First-principles data

| Formula | Space group | Case | measured | Method | Remark | Result |
|---|---|---|---|---|---|---|
| Mg2ZnO3 | P-3m1, No. 164 | - | - | RPBE+D4 | - | minimum optical phonon frequency ω_min at the Γ point (imaginary modes negative) 133.3 cm⁻¹; mean high-frequency relative permittivity 3.745; zero-frequency electronic refractive index (directional average) 1.935; ne − no -0.018 |
| Cs2TaNbO6 | Pmm2 | -1.2% biaxial strain in the (001) plane | - | DFT-PBE | doubtful | conduction-band effective mass 0.54 m0 |
| CsRbMnHgF6 | P4/nmm, No. 129 | - | - | DFT-PBEsol | - | heat of formation -2.4 eV per atom |
| LiBiCl6 | R-3, No. 148 | - | - | DFT-PBE | - | mean atomic volume 27 Å³ per atom |
| NbZr2Mo3N6 | P3m1, No. 156 | - | - | revPBE | doubtful: it includes the strain energy of another functional's geometry | heat of formation -0.8 eV per atom |
| GaAl2N3 | P3m1, No. 156 | +3% shear deformation between [11-20] and [1-100] | GaAl2N3 (alloy, P63mc): band gap 4.87 eV (film, optical transmittance and reflectance) | DFT-PBE | - | theoretical band gap 2.6 eV |
| matlockite-type YOCl | - | under biaxial strain of +3% in the (001) plane | - | rev-vdW-DF2 | - | conduction-band effective mass 0.79 m0 |
| Rb2PdI6 | Fm-3m | +3% uniaxial strain along [111] | - | HSE06+D3(BJ) | - | theoretical band gap 0.4 eV |
| SnGeSi2O8 | P1, No. 1 | uniaxial strain ∥ [001]: +0.75% | - | HSE06@PBE | - | theoretical direct band gap 5.365 eV |
| NiBr2 | - | two-dimensional crystal, uniaxially strained in-plane by +2%, normal to a shortest lattice vector, remaining dimensions unchanged | - | PET-OMat-S (machine-learned potential) | - | total energy per atom referenced to zero strain 2.320 meV atom⁻¹; uniaxial membrane stress (negative in compression) 0.924 N/m |
| BaMnGe | P4/nmm | - | volume 26.73 Å³/atom (diffraction) | MACE-MPA-0 (machine-learned potential) | doubtful: it relaxed to a cell whose proportions differ from the given one's by over 8% | mean atomic volume 30 Å³ per atom |
| Sn6MgZnO8 | - | two-dimensional crystal | - | DFT-PBEsol | doubtful | direction-averaged hole mass mh (harmonic mean) 5.718 m0 |
| ZrNb2N3 | Immm | +2.4% biaxial strain in the (100) plane | - | PET-OMat-S (machine-learned potential) | - | total energy per atom referenced to zero strain 18.52 meV atom⁻¹; mean biaxial stress (tension positive) 10.49 GPa |
| tetragonal WSi2 | I4/mmm | - | - | DFT-PBEsol | - | density of states N(E) averaged over approximately EF ± 0.2 eV 0.086 states/eV per atom |
| CdS | P6_3mc, No. 186 | - | CdS (wurtzite, P63mc): static permittivity 8.7 (298 K, clamped) | r²SCAN+D3(BJ) | - | static dielectric constant ε0 9 |
| B1 HfN | - | under biaxial strain of +3% in the (001) plane | unstrained HfN (Fm-3m): volume 11.53 Å³/atom (diffraction) | DFT-PBE | - | mean atomic volume 12 Å³ per atom |
| ordered W0.5Mo0.5O3 | - | two-dimensional crystal | - | HSEsol | - | theoretical band gap 2.3 eV |
| alpha-AlF3 | R-3c | - | volume 10.92 Å³/atom (diffraction) | DFT-PBEsol | - | mean atomic volume 11 Å³ per atom |
| LaRhGe3 | I4mm | +1.5% biaxial strain in the (110) plane | - | MACE-MPA-0 (machine-learned potential) | - | mean atomic volume 21 Å³ per atom |
| ordered In0.5Ga0.5N | P3m1, No. 156 | uniaxial strain ∥ [11-20]: +1% | - | DFT-PBE | - | mean atomic volume 14 Å³ per atom |
| CsGeBrCl2 | P4/mmm | - | - | PET-OMat-S (machine-learned potential) | - | mean atomic volume 32 Å³ per atom |
| ZnBi2TiO6 | P4mm | - | - | PBE+D3(BJ) | - | mean atomic volume 14 Å³ per atom |
| TiF | P4_2/mmc, No. 131 | pressure: 10 GPa | - | DFT (LDA) | - | lattice constant a 3.349 Å; c 4.278 Å; mass density 4.628 g/cm^3; ⟨dNN⟩ 1.987 Å; mean distance between the fluorine site and the 4 closest atoms 1.987 Å |
| SrHfO3 | I4/mcm, No. 140 | with the lattice vectors of SrRuO3 | unstrained SrHfO3 (cubic perovskite, Pm-3m): band gap 6.1 eV | DFT-PBEsol | - | theoretical band gap 4.3 eV |
| Sn3As4 | P-43m, No. 215 | - | - | DFT (LDA) | - | mass density 5.940 g/cm^3; ⟨dNN⟩ 2.627 Å; lattice constant a 5.681 Å; mean distance between the tin site and the 4 closest atoms 2.627 Å |
| Sc2InAl3Mg3O12 | Cm, No. 8 | - | - | DFT (LDA) | doubtful: it includes the strain energy of another functional's geometry | heat of formation -3.1 eV per atom |
| Hg2ZnS2Se | P3m1 | -1% uniaxial strain along [1-100] | - | PET-OMat-S (machine-learned potential) | without LO-TO splitting | highest phonon wavenumber at q = 0 (without LO–TO splitting) 272 cm⁻¹ |
| CdIn2HfO6 | P-6m2 | - | - | r²SCAN+D3(BJ) | - | heat of formation -2.0 eV per atom |
| Mo2VReS8 | P-6m2, No. 187 | - | - | hybrid DFT (HSE06) | - | largest local magnetic moment (spin contribution) 0.930 μB |
| Cr2OSI2 | Pmm2 | at 2 GPa | - | r²SCAN+rVV10 | - | total magnetic moment per atom 1.0 μ_B/atom |
| Ga2NP | P3m1, No. 156 | - | - | DFT-PBE | - | mean atomic volume 16 Å³ per atom |
| FeVSi2 | P2_1, No. 4 | - | - | DFT-PBEsol | - | density of states N(E) averaged over approximately EF ± 0.2 eV 0.826 states/eV per atom |